r²SCAN run on HT-TiPtGe (space group Pnma), -2.25% biaxial (001) strain at constant perpendicular cell length finished: theoretical band gap = 0.00 eV
r²SCAN+D3(BJ) run on FeNb2S6 (space group Cm), -0.8% axial strain in the [010] direction finished: volume = 18.1 Å³ per atom
r²SCAN run on HfScCu2Si2 (space group P2_1/m), -1.2% isotropic strain within the (100) plane finished: longest distance from Cu to its first shell of neighbours = 3.042 Å, strain normal to the (100) plane = 0.801 %
r²SCAN run on BaSrHgGe (space group F-43m), at the lattice parameters of BaSrHgSn finished: bulk modulus = 22 GPa
r²SCAN+D3(BJ) run on LaFI2 (space group P6_3/mmc) finished: formation energy = -2.93 eV per atom
LDA run on MnGe (space group P213), -3% uniaxial strain along [001] finished: magnetic moment = 0.98 μB per atom; vs experiment: unstrained MnGe (cubic B20 (FeSi type), P213): saturation moment per atom = 1 μB (ceramic, high-field magnetisation)
GGA-PBEsol run on Na2AlH5 (space group P4/mmm), +2.4% isotropic strain within the (110) plane finished: onset of strong absorption (10 per μm) = 4.546 eV, reflectance at 589 nm = 9.874 %, refractive index at 589 nm = 1.916, extinction coefficient at 589 nm = 0.001, refractive index at 193 nm = 2.249, extinction coefficient at 193 nm = 1.762
rVV10 run on C12H11Cl3CoN6 (space group P-1), at 0.5 GPa finished: magnetic moment = 0.09 μB per atom
HSE06 run on Sc2Al3P3S3 (space group Pmm2) finished: theoretical smallest direct gap = 2.813 eV
HSE06 run on Cr2ZnN (space group P6_3/mmc) (remark: without LO-TO splitting) finished: highest zone-center phonon = 626 cm⁻¹
LDA run on TiNbPd4 (space group C2/m) finished: density of states within about 0.2 eV of the Fermi level = 0.746 states/eV per atom
GGA-PBEsol run on AuCu5Sn6 (space group C2/m), +4.5% [001]/[010] shear strain finished: density of states within about 0.4 eV of the Fermi level = 0.354 states/eV per atom, shear stress = 1.069 GPa
vdW-DF2 run on Nb4W5 (space group I4/mmm), +3.6% axial strain in the [110] direction finished: density of states within about 0.2 eV of the Fermi level = 0.575 states/eV per atom
ωB97X run on LaY4LuO9 (space group Cm) finished: theoretical band gap = 10.69 eV
rVV10 run on MoW3Se7Te (space group P3m1) finished: electron effective mass = 0.63 electron masses
HSE06 run on UCuSn (space group P6_3/mmc) finished: density of states within about 0.2 eV of the Fermi level = 0.478 states/eV per atom, spin polarisation near the Fermi level = 13.97 %, largest spin moment on one atom = 2.387 μB